{"compound": "trigonal NbW2MoSe8", "space_group": "P3m1", "method": "LDA", "DOS near EF (about ±0.4 eV) [states/eV per atom]": 0.218}
{"compound": "trigonal CdZnSSe", "space_group": "P3m1", "method": "vdW-DF-cx", "wavenumber of the lowest-lying optical phonon at the Brillouin zone centre (negative if imaginary) [cm^-1]": 38.58}
{"compound": "cadmium dibromide", "system": "sheet", "method": "r2SCAN", "calculated energy gap [eV]": 3.94}
{"compound": "rhombohedral PdAuAgBi", "space_group": "R-3m", "system": "at 20 GPa", "method": "PBE", "unit cell dimension a [Å]": 4.596, "c-axis lattice parameter [Å]": 22.60, "ρ [g cm⁻³]": 14.95, "mean NN distance [Å]": 2.807, "shortest bond length from Bi to its first coordination sphere [Å]": 2.801, "longest Bi–X distance (X = first-shell neighbor) [Å]": 2.835}
{"compound": "monoclinic InGa2Al2As5", "space_group": "Cm", "system": "-2% biaxial strain parallel to (001)", "method": "r2SCAN", "average electron effective mass [m0]": 0.09}
{"compound": "tetragonal divanadium pentoxide", "space_group": "I4/mmm", "system": "at 16 GPa", "method": "r2SCAN", "DOS near EF (about ±0.2 eV) [states/eV per atom]": 0.170}
{"compound": "BaMn2As2O8", "space_group": "R-3", "method": "PBE+U", "net magnetic moment μ [μB per atom]": 0.00}
{"compound": "hexagonal ZrWC2", "space_group": "P-6m2", "system": "-1% biaxial strain parallel to (0001)", "method": "PET-OMat-S (machine-learned potential)", "atomic volume [Å^3/atom]": 11.7}
{"compound": "RbSn2PCl6", "space_group": "P4/mmm", "system": "+2.4% biaxial strain in the (100) plane, other dimensions held", "method": "MACE-MPA-0 (machine-learned potential)", "energy difference ΔE with respect to the unstrained lattice [meV per atom]": 7.114, "mean in-plane stress (negative in compression) [GPa]": 1.378}
{"compound": "orthorhombic Hg2GeSe4", "space_group": "Fmm2", "observed": "Hg2GeSe4 (low-temperature tetragonal, I-4): density = 7.241 g/cm³ (150 K, calculated from lattice parameters, X-ray)", "method": "LDA", "ρ [g cm⁻³]": 7.035, "mean NN distance [Å]": 2.446}
{"compound": "monoclinic RuPdNi2Ge4", "space_group": "Pm", "method": "SevenNet-0 (machine-learned potential)", "atomic volume [Å^3/atom]": 14.9}
{"compound": "rhombohedral NaAsSe2", "space_group": "R-3m", "observed": "NaAsSe2 (Pc): volume = 25.47 Å³/atom (100 K, diffraction)", "method": "r2SCAN", "atomic volume [Å^3/atom]": 23.0}
{"compound": "double perovskite cesium sodium lanthanum chloride", "method": "LAK", "calculated energy gap [eV]": 5.56}
{"compound": "tetragonal ordered Hf0.75Zr0.25O2", "space_group": "I-42m", "system": "+3% biaxial strain parallel to (100), zero out-of-plane strain", "method": "PET-MAD-S 1.6 (machine-learned potential)", "energy difference ΔE with respect to the unstrained lattice [meV per atom]": 25.22, "mean in-plane stress (negative in compression) [GPa]": 10.45}
{"compound": "B1 gallium mononitride", "observed": "GaN (2H, P63mc): band gap = 3.44 eV (direct)", "method": "LDA", "calculated direct band gap [eV]": 2.933}
{"compound": "orthorhombic CdInGaO4", "space_group": "Imma", "system": "-2.25% biaxial strain parallel to (100)", "method": "HSE06@PBE", "calculated direct band gap [eV]": 2.497}
{"compound": "Al4PAs3", "space_group": "P-43m", "system": "+1% uniaxial strain along [001]", "method": "HSE06@PBE", "calculated energy gap [eV]": 1.96}
{"compound": "willemite-II Si3N4", "space_group": "I-43d", "system": "at 16 GPa", "observed": "Si3N4 (hexagonal) at ambient pressure: density = 3.2 g/cm³ (293 K)", "method": "PBEsol", "unit cell dimension a [Å]": 6.338, "ρ [g cm⁻³]": 3.660, "mean NN distance [Å]": 1.718, "shortest bond length from N to its first coordination sphere [Å]": 1.718, "longest N–X distance (X = first-shell neighbor) [Å]": 1.718, "relative volume change [%]": -5.428}
{"compound": "orthorhombic CrMnB4", "space_group": "Pmmm", "system": "at the lattice parameters of NbMnB4", "method": "PBE", "DOS near EF (about ±0.4 eV) [states/eV per atom]": 0.515, "spin polarisation of the electronic states near the Fermi level [%]": 10.49, "largest local spin magnetic moment μ_spin [μB]": 2.342}
{"compound": "trigonal Au2NaClBr2", "space_group": "P3m1", "system": "at 1 GPa", "method": "PBE+D4", "calculated energy gap [eV]": 0.00}
{"compound": "orthorhombic K5PS4Cl2", "space_group": "Amm2", "method": "LAK", "heat of formation [eV atom⁻¹]": -1.54}
{"compound": "hexagonal WNbS2Te2", "space_group": "P-6m2", "method": "r2SCAN+D3(BJ)", "atomic volume [Å^3/atom]": 22.1}
{"compound": "trigonal ordered Ge0.75Si0.25", "space_group": "P3m1", "system": "-1.5% strain applied along the [0001] axis", "method": "PET-MAD-S 1.6 (machine-learned potential)", "wavenumber of the lowest-lying optical phonon at the Brillouin zone centre (negative if imaginary) [cm^-1]": 70.59}
{"compound": "rhombohedral ordered W0.25Mo0.75", "space_group": "R-3m", "system": "-1.2% strain applied along the [1-100] axis", "method": "EAM (force field)", "atomic volume [Å^3/atom]": 15.7}